Relaxed structures from a DFT study of Fe on Li's site in LiNbO3 (R3c)

They can include metastable forms and reference structures, such as a clean host or a free molecule. Learned potentials proposed many of the starting structures, and made any amorphous part.

A periodic cell (FeLi15Nb16O48, charge +5, atomic moments summing to 3.7 μB), relaxed in r2SCAN with forces of up to 0.46 eV/Å left:
80
Lattice="-5.1376 -8.8986 0 -10.2753 0 0 -5.1376 -2.9662 -9.2559" pbc="T T T"
Fe -5.14 -2.963 -9.05
Nb -17.854 -10.349 -8.599
Nb -12.917 -10.277 -8.594
Nb -15.464 -6.051 -8.589
Nb -10.285 -5.935 -8.535
O -9.441 -10.676 -7.8
O -14.792 -4.272 -7.802
O -6.579 -2.847 -7.794
O -12.169 -8.83 -7.667
O -9.279 -7.305 -7.665
O -11.966 -6.117 -7.67
O -6.831 -6.117 -7.681
O -9.588 -4.389 -7.67
O -11.834 -2.844 -7.667
O -14.479 -10.577 -7.641
O -17.305 -8.87 -7.636
O -14.441 -7.257 -7.636
Li -10.299 -8.911 -6.997
Li -7.686 -4.459 -7.026
Li -12.847 -4.439 -7.01
Li -15.385 -8.908 -6.854
Nb -12.832 -7.364 -6.208
Nb -7.767 -7.439 -6.234
Nb -10.243 -3.027 -6.232
Nb -5.131 -2.964 -6.097
O -16.047 -10.354 -5.35
O -8.741 -8.797 -5.36
O -13.86 -8.742 -5.37
O -16.326 -7.632 -5.369
O -8.561 -3.197 -5.363
O -11 -10.324 -5.337
O -11.176 -7.589 -5.313
O -8.369 -5.897 -5.301
O -13.522 -5.826 -5.349
O -6.091 -4.364 -5.314
O -11.252 -4.344 -5.319
O -13.709 -3.098 -5.329
Li -12.899 -10.374 -4.7
Li -17.946 -10.328 -4.669
Li -15.378 -5.982 -4.692
Li -10.27 -5.945 -4.649
Nb -15.407 -8.878 -3.923
Nb -10.333 -8.87 -3.917
Nb -7.697 -4.506 -3.911
Nb -12.782 -4.411 -3.922
O -6.826 -9.08 -3.084
O -14.726 -7.335 -3.06
O -9.284 -1.368 -3.063
O -11.977 -9.053 -2.983
O -9.619 -7.353 -3.017
O -11.837 -5.786 -3.01
O -6.726 -5.831 -2.961
O -9.368 -4.65 -3.013
O -4.213 -4.628 -2.992
O -12.129 -2.898 -2.981
O -7.038 -2.913 -3.011
O -4.163 -1.337 -3
Li -12.852 -7.369 -2.416
Li -7.737 -7.45 -2.405
Li -10.235 -2.972 -2.401
Li -5.13 -2.957 -2.312
Nb -10.272 -5.928 -1.657
Nb -5.056 -5.86 -1.666
Nb -7.704 -1.57 -1.666
Nb -2.662 -1.437 -1.677
O -13.794 -8.904 -0.654
O -8.359 -8.801 -0.743
O -11.291 -7.321 -0.743
O -13.723 -6.14 -0.718
O -8.571 -6.111 -0.736
O -10.969 -4.357 -0.743
O -5.8 -4.418 -0.705
O -8.743 -2.831 -0.74
O -3.559 -2.796 -0.716
O -6.081 -1.659 -0.696
O -5.934 -7.491 -0.645
O -11.097 -1.391 -0.647
Li -7.672 -4.404 -0.004
Li -2.619 -4.418 -0.017
Li -5.114 -0.043 -0.017

A periodic cell (FeLi15Nb16O48, charge +4, atomic moments summing to 2.9 μB), relaxed in r2SCAN with forces of up to 0.49 eV/Å left:
80
Lattice="-5.1376 -8.8986 0 -10.2753 0 0 -5.1376 -2.9662 -9.2559" pbc="T T T"
Li -7.772 -7.397 -9.249
Fe -5.134 -2.96 -9.059
Nb -17.85 -10.355 -8.595
Nb -12.919 -10.278 -8.592
Nb -15.459 -6.049 -8.587
Nb -10.274 -5.932 -8.525
O -9.446 -10.673 -7.802
O -14.789 -4.275 -7.8
O -6.58 -2.849 -7.798
O -12.158 -8.837 -7.668
O -9.269 -7.297 -7.672
O -11.965 -6.125 -7.677
O -6.824 -6.108 -7.676
O -9.598 -4.38 -7.67
O -11.844 -2.845 -7.673
O -14.481 -10.564 -7.644
O -17.312 -8.867 -7.643
O -14.44 -7.263 -7.639
Li -10.281 -8.888 -6.99
Li -7.717 -4.46 -6.996
Li -12.83 -4.448 -7.004
Li -15.411 -8.897 -6.824
Nb -12.836 -7.382 -6.207
Nb -7.737 -7.425 -6.21
Nb -10.253 -2.984 -6.21
Nb -5.136 -2.965 -6.104
O -16.068 -10.333 -5.367
O -8.74 -8.79 -5.36
O -13.846 -8.749 -5.369
O -16.328 -7.616 -5.365
O -13.519 -5.833 -5.353
O -8.57 -3.174 -5.354
O -11 -10.325 -5.337
O -11.169 -7.587 -5.317
O -8.39 -5.874 -5.321
O -6.094 -4.366 -5.323
O -11.261 -4.336 -5.321
O -13.715 -3.099 -5.333
Li -12.91 -10.374 -4.661
Li -17.943 -10.319 -4.662
Li -15.378 -5.998 -4.672
Li -10.269 -5.936 -4.671
Nb -15.409 -8.897 -3.921
Nb -10.327 -8.866 -3.922
Nb -7.705 -4.511 -3.925
Nb -12.779 -4.411 -3.929
O -6.825 -9.088 -3.072
O -14.731 -7.341 -3.067
O -9.27 -1.37 -3.068
O -11.971 -9.055 -2.987
O -9.615 -7.352 -3.016
O -11.84 -5.788 -3.01
O -6.732 -5.835 -2.972
O -9.372 -4.651 -3.011
O -4.216 -4.622 -3.006
O -12.127 -2.902 -2.984
O -7.029 -2.927 -3.012
O -4.157 -1.338 -3.005
Li -7.731 -7.458 -2.421
Li -12.863 -7.378 -2.42
Li -10.226 -2.962 -2.406
Li -5.133 -2.953 -2.286
Nb -10.275 -5.927 -1.658
Nb -5.046 -5.857 -1.69
Nb -7.698 -1.59 -1.681
Nb -2.658 -1.436 -1.675
O -13.796 -8.907 -0.651
O -8.364 -8.803 -0.74
O -11.286 -7.323 -0.745
O -13.722 -6.148 -0.732
O -8.572 -6.109 -0.735
O -10.974 -4.362 -0.739
O -5.795 -4.43 -0.711
O -8.743 -2.841 -0.739
O -3.551 -2.799 -0.721
O -6.079 -1.672 -0.713
O -5.933 -7.497 -0.648
O -11.094 -1.395 -0.647
Li -7.662 -4.398 0.001
Li -5.12 -0.064 -0.004

A periodic cell (FeLi15Nb16O48, charge +7), relaxed in r2SCAN with forces of up to 0.23 eV/Å left:
80
Lattice="-5.1376 -8.8986 0 -10.2753 0 0 -5.1376 -2.9662 -9.2559" pbc="T T T"
Li -10.277 -3.045 -9.255
Li -12.771 -7.387 -9.234
Li -7.778 -7.383 -9.249
Fe -5.133 -2.967 -9.137
Nb -17.828 -10.325 -8.563
Nb -12.963 -10.282 -8.554
Nb -15.446 -6.091 -8.556
Nb -10.279 -5.938 -8.502
O -9.432 -10.711 -7.843
O -14.834 -4.264 -7.832
O -6.556 -2.816 -7.83
O -12.157 -8.841 -7.665
O -9.259 -7.306 -7.659
O -11.977 -6.136 -7.672
O -6.82 -6.089 -7.661
O -9.604 -4.375 -7.66
O -11.852 -2.854 -7.673
O -14.529 -10.544 -7.633
O -17.279 -8.847 -7.627
O -14.441 -7.309 -7.621
Li -10.292 -8.899 -7.058
Li -7.709 -4.45 -7.074
Li -12.835 -4.445 -7.064
Li -15.413 -8.903 -6.793
Nb -12.848 -7.378 -6.207
Nb -7.742 -7.437 -6.214
Nb -10.246 -2.987 -6.212
Nb -5.137 -2.962 -6.116
O -16.055 -10.338 -5.342
O -10.993 -10.315 -5.346
O -8.728 -8.787 -5.326
O -13.848 -8.74 -5.347
O -16.337 -7.63 -5.344
O -11.167 -7.575 -5.317
O -8.406 -5.876 -5.321
O -13.524 -5.836 -5.332
O -6.091 -4.359 -5.321
O -11.252 -4.348 -5.323
O -8.564 -3.165 -5.345
O -13.714 -3.1 -5.344
Li -12.904 -10.364 -4.775
Li -17.935 -10.335 -4.765
Li -15.398 -5.999 -4.765
Li -10.277 -5.935 -4.683
Nb -10.357 -8.819 -3.976
Nb -7.737 -4.561 -3.975
Nb -12.733 -4.415 -3.976
Nb -15.414 -8.9 -3.922
O -6.822 -9.072 -3.03
O -11.979 -9.044 -2.975
O -9.628 -7.358 -3.009
O -14.724 -7.349 -3.036
O -11.84 -5.772 -3.002
O -6.728 -5.847 -2.976
O -9.359 -4.652 -2.999
O -4.201 -4.574 -2.995
O -6.999 -2.958 -3.007
O -12.116 -2.891 -2.989
O -9.281 -1.375 -3.035
O -4.207 -1.35 -2.992
Li -7.746 -7.452 -2.427
Li -12.852 -7.365 -2.436
Li -10.226 -2.977 -2.423
Li -5.138 -2.965 -2.285
Nb -5.064 -5.764 -1.784
Nb -7.594 -1.63 -1.782
Nb -2.75 -1.507 -1.776
Nb -10.272 -5.932 -1.657
O -13.882 -8.931 -0.67
O -8.253 -8.84 -0.699
O -5.879 -7.57 -0.667
O -11.317 -7.313 -0.748
O -13.799 -6.232 -0.698
O -8.562 -6.154 -0.741
O -5.801 -4.427 -0.698
O -10.949 -4.34 -0.738
O -3.556 -2.819 -0.705
O -8.771 -2.719 -0.691
O -6.056 -1.685 -0.707
O -11.053 -1.315 -0.666

A periodic cell (FeLi15Nb16O48, charge +7, atomic moments summing to 3.7 μB), relaxed in r2SCAN with forces of up to 0.15 eV/Å left:
80
Lattice="-5.1376 -8.8986 0 -10.2753 0 0 -5.1376 -2.9662 -9.2559" pbc="T T T"
Li -12.832 -7.382 -9.25
Fe -5.229 -2.933 -8.988
Nb -12.97 -10.25 -8.59
Nb -15.469 -6.025 -8.59
Nb -10.348 -5.938 -8.634
Nb -17.834 -10.335 -8.512
O -9.449 -10.654 -7.777
O -14.795 -4.235 -7.812
O -6.611 -2.83 -7.775
O -9.296 -7.336 -7.714
O -11.945 -6.122 -7.666
O -6.817 -6.141 -7.658
O -9.533 -4.428 -7.696
O -11.839 -2.889 -7.704
O -14.533 -10.55 -7.612
O -12.21 -8.83 -7.641
O -14.43 -7.222 -7.642
O -17.224 -8.881 -7.527
Li -15.317 -8.864 -6.962
Li -10.362 -8.948 -7.005
Li -7.615 -4.469 -7.02
Li -12.872 -4.426 -7.013
Nb -7.923 -7.432 -6.343
Nb -10.147 -3.159 -6.335
Nb -12.851 -7.344 -6.198
Nb -5.123 -2.948 -6.087
O -8.773 -8.777 -5.356
O -13.981 -8.704 -5.398
O -8.535 -3.206 -5.375
O -16.134 -10.418 -5.296
O -11.021 -10.314 -5.329
O -11.212 -7.59 -5.294
O -8.393 -5.907 -5.323
O -13.503 -5.797 -5.349
O -6.082 -4.374 -5.343
O -11.23 -4.305 -5.312
O -13.713 -3.077 -5.3
O -16.373 -7.618 -5.245
Li -12.938 -10.366 -4.818
Li -7.738 -10.279 -4.629
Li -15.344 -5.939 -4.642
Li -10.292 -5.949 -4.598
Nb -10.366 -8.864 -3.905
Nb -7.677 -4.587 -3.948
Nb -12.767 -4.365 -3.924
Nb -15.344 -8.9 -3.837
O -6.805 -9.048 -3.082
O -9.254 -1.447 -3.083
O -12.002 -9.039 -2.956
O -14.654 -7.39 -2.96
O -9.639 -7.351 -3.003
O -6.673 -5.886 -2.995
O -11.811 -5.748 -3.01
O -9.319 -4.659 -3.011
O -4.184 -4.655 -2.976
O -6.953 -2.984 -3.028
O -12.11 -2.851 -3.008
O -4.155 -1.319 -3.011
Li -7.744 -7.452 -2.405
Li -12.789 -7.316 -2.383
Li -10.234 -3.002 -2.397
Li -5.056 -2.979 -2.361
Nb -7.64 -1.686 -1.795
Nb -10.284 -5.919 -1.662
Nb -5.032 -5.875 -1.67
Nb -2.674 -1.415 -1.673
O -10.945 -4.31 -0.763
O -8.379 -8.786 -0.736
O -11.305 -7.272 -0.708
O -13.729 -6.192 -0.678
O -8.568 -6.092 -0.727
O -5.809 -4.431 -0.705
O -8.726 -2.779 -0.718
O -3.541 -2.803 -0.743
O -6.052 -1.682 -0.718
O -13.808 -8.932 -0.607
O -5.956 -7.493 -0.617
O -11.11 -1.352 -0.625
Li -10.285 -8.914 -0.09
Li -2.589 -4.411 -0.092

A periodic cell (FeLi15Nb16O48, charge +6, atomic moments summing to 1.3 μB), relaxed in r2SCAN with forces of up to 0.54 eV/Å left:
80
Lattice="-5.1376 -8.8986 0 -10.2753 0 0 -5.1376 -2.9662 -9.2559" pbc="T T T"
Fe -5.128 -2.973 -9.045
Nb -17.845 -10.328 -8.576
Nb -12.9 -10.289 -8.601
Nb -15.455 -6.062 -8.572
Nb -10.318 -5.88 -8.585
O -9.416 -10.675 -7.798
O -14.786 -4.288 -7.799
O -6.571 -2.851 -7.798
O -14.48 -10.598 -7.684
O -12.189 -8.837 -7.658
O -9.309 -7.333 -7.715
O -11.966 -6.135 -7.693
O -6.836 -6.136 -7.693
O -9.603 -4.416 -7.661
O -11.835 -2.868 -7.668
O -17.254 -8.884 -7.575
O -14.457 -7.286 -7.626
Li -7.679 -4.441 -7.072
Li -10.342 -8.949 -6.997
Li -12.855 -4.46 -6.986
Li -15.328 -8.968 -6.917
Nb -7.916 -7.424 -6.338
Nb -10.333 -2.975 -6.264
Nb -12.826 -7.362 -6.218
Nb -5.115 -2.978 -6.118
O -16.056 -10.315 -5.379
O -10.993 -10.332 -5.357
O -8.75 -8.801 -5.374
O -13.921 -8.693 -5.367
O -13.482 -5.806 -5.374
O -8.545 -3.138 -5.405
O -11.181 -7.604 -5.319
O -16.365 -7.5 -5.29
O -8.363 -5.914 -5.306
O -6.079 -4.376 -5.306
O -11.223 -4.335 -5.316
O -13.697 -3.104 -5.336
Li -17.946 -10.316 -4.655
Li -12.866 -10.31 -4.715
Li -15.283 -5.911 -4.664
Li -10.28 -5.964 -4.622
Nb -7.789 -4.315 -4.067
Nb -15.385 -8.956 -3.906
Nb -10.333 -8.893 -3.921
Nb -12.773 -4.401 -3.92
O -6.83 -9.073 -3.116
O -14.791 -7.326 -3.063
O -11.982 -9.078 -3.007
O -9.634 -7.362 -3.022
O -11.814 -5.779 -3.012
O -9.333 -4.651 -3.03
O -4.203 -4.651 -3.016
O -12.105 -2.892 -2.995
O -7.021 -2.929 -3.008
O -9.266 -1.402 -3.042
O -4.148 -1.354 -3.018
O -6.778 -5.863 -2.926
Li -7.771 -7.499 -2.39
Li -12.838 -7.387 -2.44
Li -10.236 -2.99 -2.356
Li -5.109 -2.984 -2.344
Nb -10.266 -5.949 -1.663
Nb -2.648 -1.449 -1.686
Nb -4.993 -5.884 -1.643
Nb -7.71 -1.557 -1.642
O -8.344 -8.81 -0.762
O -8.536 -6.126 -0.769
O -5.831 -4.455 -0.755
O -10.934 -4.349 -0.76
O -13.771 -8.896 -0.652
O -11.28 -7.314 -0.726
O -13.665 -6.109 -0.699
O -8.716 -2.838 -0.721
O -3.553 -2.806 -0.738
O -6.057 -1.667 -0.71
O -11.077 -1.383 -0.656
O -5.906 -7.501 -0.635
Li -2.581 -4.389 -0.086
Li -7.677 -4.429 -0.027
Li -5.08 -0.025 -0.046

A periodic cell (FeLi15Nb16O48, charge +6, atomic moments summing to 4.5 μB), relaxed in r2SCAN with forces of up to 0.43 eV/Å left:
80
Lattice="-5.1376 -8.8986 0 -10.2753 0 0 -5.1376 -2.9662 -9.2559" pbc="T T T"
Fe -5.133 -2.975 -9.039
Nb -17.839 -10.341 -8.56
Nb -12.901 -10.289 -8.598
Nb -15.462 -6.056 -8.572
Nb -10.327 -5.878 -8.595
O -9.422 -10.676 -7.798
O -14.785 -4.295 -7.8
O -6.577 -2.854 -7.799
O -14.477 -10.601 -7.665
O -12.195 -8.835 -7.663
O -9.307 -7.344 -7.726
O -11.969 -6.133 -7.69
O -6.843 -6.134 -7.692
O -9.597 -4.427 -7.659
O -11.831 -2.87 -7.671
O -17.248 -8.883 -7.575
O -14.467 -7.285 -7.625
Li -7.681 -4.441 -7.05
Li -10.348 -8.949 -7.007
Li -12.857 -4.455 -6.988
Li -15.336 -8.972 -6.916
Nb -7.94 -7.421 -6.349
Nb -12.836 -7.353 -6.219
Nb -10.32 -2.973 -6.247
Nb -5.117 -2.974 -6.124
O -16.063 -10.328 -5.366
O -10.994 -10.33 -5.361
O -8.754 -8.801 -5.385
O -13.936 -8.694 -5.378
O -13.495 -5.806 -5.372
O -8.558 -3.151 -5.392
O -11.191 -7.604 -5.317
O -16.359 -7.501 -5.28
O -8.38 -5.911 -5.311
O -6.096 -4.371 -5.316
O -11.237 -4.339 -5.32
O -13.708 -3.103 -5.333
Li -17.951 -10.316 -4.662
Li -12.882 -10.325 -4.714
Li -15.296 -5.906 -4.661
Li -10.284 -5.958 -4.618
Nb -7.771 -4.35 -4.036
Nb -15.387 -8.951 -3.901
Nb -10.344 -8.886 -3.919
Nb -12.766 -4.395 -3.92
O -6.837 -9.048 -3.115
O -11.987 -9.079 -3.006
O -9.635 -7.363 -3.019
O -14.762 -7.343 -3.044
O -11.823 -5.783 -3.009
O -9.336 -4.654 -3.022
O -4.204 -4.652 -3.016
O -12.108 -2.886 -3.003
O -7.031 -2.929 -3.012
O -9.276 -1.407 -3.034
O -4.15 -1.349 -3.028
O -6.759 -5.848 -2.946
Li -7.766 -7.475 -2.382
Li -12.833 -7.387 -2.421
Li -5.112 -2.973 -2.354
Li -10.242 -2.994 -2.347
Nb -10.268 -5.943 -1.66
Nb -2.663 -1.445 -1.689
Nb -4.979 -5.888 -1.649
Nb -7.722 -1.564 -1.639
O -8.362 -8.82 -0.753
O -8.546 -6.129 -0.762
O -10.946 -4.35 -0.759
O -13.779 -8.903 -0.653
O -11.285 -7.319 -0.727
O -13.669 -6.114 -0.689
O -5.835 -4.476 -0.747
O -8.71 -2.849 -0.715
O -3.563 -2.807 -0.746
O -6.057 -1.673 -0.715
O -11.077 -1.388 -0.663
O -5.915 -7.512 -0.642
Li -2.586 -4.393 -0.083
Li -7.68 -4.439 -0.009
Li -5.092 -0.025 -0.037

A periodic cell (FeLi15Nb16O48, charge -3, atomic moments summing to 2.1 μB), relaxed in r2SCAN with forces of up to 0.33 eV/Å left:
80
Lattice="-5.1376 -8.8986 0 -10.2753 0 0 -5.1376 -2.9662 -9.2559" pbc="T T T"
Fe -5.272 -2.947 -9
Nb -17.953 -10.415 -8.626
Nb -12.787 -10.42 -8.649
Nb -15.393 -5.985 -8.631
Nb -10.266 -5.964 -8.606
O -14.526 -10.572 -7.661
O -9.436 -10.493 -7.651
O -14.42 -7.332 -7.673
O -9.297 -7.302 -7.667
O -11.965 -6.106 -7.674
O -6.818 -6.083 -7.66
O -11.87 -2.867 -7.664
O -17.349 -8.871 -7.594
O -12.154 -8.882 -7.638
O -14.706 -4.428 -7.586
O -9.619 -4.42 -7.627
O -6.779 -2.956 -7.586
Li -15.407 -8.933 -6.98
Li -12.821 -4.471 -6.953
Li -10.271 -8.884 -6.923
Li -7.742 -4.512 -6.904
Nb -12.826 -7.429 -6.309
Nb -7.645 -7.407 -6.311
Nb -5.101 -2.973 -6.251
Nb -10.214 -2.935 -6.317
O -16.107 -10.313 -5.353
O -16.278 -7.571 -5.355
O -11.166 -7.581 -5.37
O -13.523 -5.878 -5.357
O -10.989 -10.321 -5.324
O -13.829 -8.757 -5.327
O -8.702 -8.701 -5.285
O -8.406 -5.852 -5.349
O -11.252 -4.287 -5.321
O -13.7 -3.108 -5.333
O -8.592 -3.131 -5.344
O -6.095 -4.301 -5.248
Li -17.966 -10.34 -4.669
Li -15.374 -5.936 -4.652
Li -10.257 -5.926 -4.642
Li -7.698 -1.491 -4.633
Nb -15.4 -8.923 -3.976
Nb -10.266 -8.926 -4
Nb -12.796 -4.465 -4.006
Nb -7.692 -4.504 -3.984
O -6.823 -9.056 -3.051
O -11.973 -9.042 -3.015
O -14.729 -7.367 -3.03
O -9.64 -7.378 -2.975
O -11.868 -5.821 -3.042
O -6.728 -5.844 -3.028
O -9.392 -4.609 -3.014
O -4.243 -4.599 -3.049
O -12.163 -2.93 -2.992
O -7.066 -2.931 -2.978
O -9.301 -1.377 -3.047
O -4.152 -1.379 -3.041
Li -7.731 -7.438 -2.355
Li -5.153 -2.976 -2.354
Li -12.831 -7.397 -2.349
Li -10.258 -2.99 -2.335
Nb -10.225 -5.924 -1.675
Nb -5.074 -5.888 -1.707
Nb -7.655 -1.472 -1.688
Nb -2.569 -1.49 -1.693
O -13.617 -8.857 -0.682
O -8.411 -8.825 -0.749
O -6.105 -7.261 -0.748
O -11.279 -7.236 -0.659
O -13.722 -6.092 -0.736
O -8.598 -6.091 -0.711
O -10.991 -4.373 -0.719
O -5.834 -4.384 -0.727
O -8.713 -2.783 -0.678
O -3.554 -2.815 -0.687
O -11.161 -1.605 -0.747
O -6.018 -1.631 -0.72
Li -10.251 -8.86 -0.023
Li -12.82 -4.453 -0.014
Li -7.707 -4.436 -0.027

A periodic cell (FeLi15Nb16O48, charge -3, atomic moments summing to 3.9 μB), relaxed in r2SCAN with forces of up to 0.15 eV/Å left:
80
Lattice="-5.1376 -8.8986 0 -10.2753 0 0 -5.1376 -2.9662 -9.2559" pbc="T T T"
Fe -5.279 -2.925 -9.004
Nb -12.799 -10.433 -8.655
Nb -17.955 -10.401 -8.616
Nb -15.396 -5.986 -8.612
Nb -10.26 -5.987 -8.63
O -14.542 -10.562 -7.673
O -9.419 -10.493 -7.654
O -14.434 -7.336 -7.672
O -9.282 -7.311 -7.666
O -11.969 -6.111 -7.674
O -6.816 -6.089 -7.656
O -11.884 -2.854 -7.665
O -17.322 -8.861 -7.609
O -12.174 -8.888 -7.626
O -14.711 -4.435 -7.601
O -9.639 -4.425 -7.613
O -6.793 -2.951 -7.584
Li -15.398 -8.938 -6.967
Li -10.279 -8.888 -6.933
Li -12.812 -4.472 -6.943
Li -7.754 -4.515 -6.918
Nb -12.798 -7.419 -6.321
Nb -7.66 -7.412 -6.295
Nb -5.114 -2.978 -6.263
Nb -10.199 -2.948 -6.332
O -16.104 -10.308 -5.357
O -11.145 -7.588 -5.365
O -13.527 -5.871 -5.36
O -10.99 -10.328 -5.324
O -13.825 -8.731 -5.305
O -8.698 -8.725 -5.296
O -16.295 -7.562 -5.35
O -8.404 -5.855 -5.35
O -11.263 -4.268 -5.311
O -6.095 -4.311 -5.26
O -13.719 -3.103 -5.345
O -8.581 -3.134 -5.34
Li -17.953 -10.364 -4.659
Li -10.263 -5.916 -4.662
Li -12.837 -10.378 -4.637
Li -15.369 -5.937 -4.641
Nb -15.394 -8.947 -3.997
Nb -10.268 -8.923 -3.988
Nb -12.799 -4.483 -4.019
Nb -7.694 -4.491 -3.974
O -4.248 -4.595 -3.05
O -6.822 -9.056 -3.044
O -11.966 -9.049 -3.011
O -14.747 -7.373 -3.009
O -9.626 -7.377 -2.988
O -11.859 -5.832 -3.044
O -6.738 -5.834 -3.03
O -9.391 -4.61 -3.018
O -12.175 -2.935 -2.982
O -7.054 -2.925 -2.986
O -9.288 -1.385 -3.041
O -4.161 -1.378 -3.042
Li -12.841 -7.413 -2.349
Li -7.706 -7.434 -2.338
Li -10.272 -2.985 -2.335
Li -5.149 -2.981 -2.345
Nb -10.235 -5.924 -1.677
Nb -5.054 -5.898 -1.724
Nb -7.674 -1.476 -1.67
Nb -2.545 -1.485 -1.71
O -8.411 -8.816 -0.751
O -13.599 -8.849 -0.688
O -11.277 -7.249 -0.672
O -6.12 -7.227 -0.725
O -13.705 -6.086 -0.731
O -8.609 -6.081 -0.713
O -10.985 -4.377 -0.719
O -5.832 -4.376 -0.737
O -8.714 -2.801 -0.686
O -3.555 -2.787 -0.673
O -11.153 -1.607 -0.73
O -6.035 -1.625 -0.72
Li -10.243 -8.868 -0.011
Li -12.828 -4.43 -0.021
Li -7.687 -4.445 -0.019

A periodic cell (FeLi15Nb16O48, charge -2, atomic moments summing to 1.1 μB), relaxed in r2SCAN with forces of up to 0.28 eV/Å left:
80
Lattice="-5.1376 -8.8986 0 -10.2753 0 0 -5.1376 -2.9662 -9.2559" pbc="T T T"
Li -15.395 -11.838 -9.253
Li -17.953 -7.408 -9.253
Fe -5.179 -2.934 -8.967
Nb -18.033 -10.412 -8.588
Nb -12.764 -10.437 -8.636
Nb -10.267 -5.969 -8.611
Nb -15.407 -5.881 -8.576
O -14.52 -10.579 -7.659
O -17.322 -8.822 -7.658
O -14.408 -7.292 -7.683
O -9.284 -7.293 -7.667
O -11.956 -6.105 -7.67
O -6.8 -6.093 -7.686
O -11.891 -2.834 -7.671
O -9.466 -10.445 -7.598
O -12.174 -8.879 -7.647
O -14.611 -4.381 -7.606
O -9.639 -4.412 -7.638
O -6.766 -2.985 -7.592
Li -15.4 -8.91 -7.036
Li -10.311 -8.848 -6.898
Li -12.767 -4.454 -6.894
Li -7.758 -4.52 -6.904
Nb -7.684 -7.458 -6.27
Nb -12.843 -7.413 -6.316
Nb -10.212 -2.923 -6.322
Nb -5.141 -2.964 -6.194
O -16.111 -10.314 -5.354
O -16.301 -7.572 -5.356
O -11.159 -7.602 -5.378
O -8.376 -5.873 -5.383
O -10.999 -10.324 -5.306
O -8.697 -8.771 -5.339
O -13.841 -8.745 -5.333
O -13.519 -5.877 -5.344
O -6.103 -4.355 -5.294
O -11.276 -4.278 -5.34
O -8.595 -3.15 -5.341
O -13.73 -3.109 -5.313
Li -10.266 -5.917 -4.663
Li -17.971 -10.374 -4.635
Li -12.856 -10.378 -4.634
Li -15.376 -5.941 -4.634
Nb -15.399 -8.93 -3.984
Nb -12.791 -4.467 -3.989
Nb -10.299 -8.879 -3.939
Nb -7.704 -4.477 -3.94
O -6.825 -9.051 -3.056
O -9.382 -4.638 -3.051
O -9.288 -1.389 -3.058
O -11.969 -9.069 -3.036
O -14.737 -7.372 -3.03
O -9.599 -7.355 -3.043
O -11.845 -5.825 -3.043
O -6.732 -5.829 -3.029
O -4.239 -4.608 -3.049
O -12.168 -2.923 -2.995
O -7.025 -2.925 -3.033
O -4.16 -1.348 -3.046
Li -12.838 -7.408 -2.336
Li -7.714 -7.418 -2.327
Li -10.27 -3 -2.331
Li -5.125 -2.966 -2.347
Nb -5.065 -5.898 -1.7
Nb -2.558 -1.465 -1.684
Nb -10.279 -5.934 -1.591
Nb -7.711 -1.506 -1.64
O -8.414 -8.808 -0.751
O -8.719 -2.878 -0.756
O -13.574 -8.848 -0.746
O -11.257 -7.295 -0.714
O -6.09 -7.268 -0.738
O -13.693 -6.091 -0.749
O -8.611 -6.105 -0.72
O -10.968 -4.39 -0.731
O -5.831 -4.394 -0.728
O -3.564 -2.792 -0.698
O -11.15 -1.611 -0.744
O -6.055 -1.639 -0.728
Li -7.719 -4.471 -0.001

A periodic cell (FeLi15Nb16O48, charge -2, atomic moments summing to 3 μB), relaxed in r2SCAN with forces of up to 0.30 eV/Å left:
80
Lattice="-5.1376 -8.8986 0 -10.2753 0 0 -5.1376 -2.9662 -9.2559" pbc="T T T"
Li -15.396 -11.839 -9.253
Li -17.953 -7.407 -9.253
Fe -5.179 -2.937 -8.965
Nb -18.034 -10.411 -8.587
Nb -12.76 -10.436 -8.635
Nb -10.267 -5.97 -8.611
Nb -15.406 -5.88 -8.575
O -14.517 -10.578 -7.664
O -17.32 -8.821 -7.66
O -14.409 -7.291 -7.685
O -9.283 -7.294 -7.667
O -11.957 -6.105 -7.669
O -6.799 -6.091 -7.687
O -11.892 -2.834 -7.671
O -9.466 -10.444 -7.598
O -12.173 -8.882 -7.65
O -14.611 -4.383 -7.603
O -9.64 -4.412 -7.638
O -6.768 -2.983 -7.591
Li -15.399 -8.911 -7.037
Li -10.311 -8.847 -6.897
Li -12.766 -4.454 -6.893
Li -7.758 -4.52 -6.904
Nb -7.685 -7.458 -6.27
Nb -12.844 -7.41 -6.315
Nb -10.212 -2.924 -6.322
Nb -5.14 -2.965 -6.195
O -16.111 -10.314 -5.355
O -16.301 -7.572 -5.358
O -11.158 -7.602 -5.378
O -8.376 -5.874 -5.383
O -10.999 -10.324 -5.306
O -8.697 -8.771 -5.339
O -13.84 -8.745 -5.332
O -13.521 -5.877 -5.343
O -6.103 -4.355 -5.294
O -11.275 -4.278 -5.339
O -8.594 -3.15 -5.341
O -13.729 -3.108 -5.313
Li -10.266 -5.917 -4.663
Li -17.97 -10.373 -4.634
Li -12.856 -10.378 -4.634
Li -15.376 -5.941 -4.634
Nb -15.399 -8.932 -3.985
Nb -12.791 -4.468 -3.99
Nb -10.3 -8.879 -3.94
Nb -7.704 -4.477 -3.941
O -6.826 -9.05 -3.054
O -9.381 -4.639 -3.05
O -9.288 -1.39 -3.058
O -11.97 -9.068 -3.035
O -14.737 -7.372 -3.03
O -9.599 -7.355 -3.042
O -11.844 -5.826 -3.042
O -6.732 -5.83 -3.029
O -4.241 -4.608 -3.05
O -12.168 -2.923 -2.992
O -7.025 -2.925 -3.033
O -4.16 -1.348 -3.046
Li -12.839 -7.407 -2.335
Li -7.714 -7.418 -2.326
Li -10.27 -3.001 -2.331
Li -5.125 -2.966 -2.347
Nb -5.064 -5.896 -1.702
Nb -2.558 -1.466 -1.689
Nb -10.28 -5.934 -1.591
Nb -7.711 -1.506 -1.641
O -8.719 -2.878 -0.756
O -13.574 -8.849 -0.747
O -8.413 -8.809 -0.749
O -11.257 -7.295 -0.713
O -6.091 -7.267 -0.739
O -13.694 -6.09 -0.749
O -8.611 -6.106 -0.719
O -10.967 -4.389 -0.73
O -5.831 -4.396 -0.729
O -3.563 -2.788 -0.699
O -11.152 -1.61 -0.747
O -6.056 -1.64 -0.729
Li -7.719 -4.47 -0.002
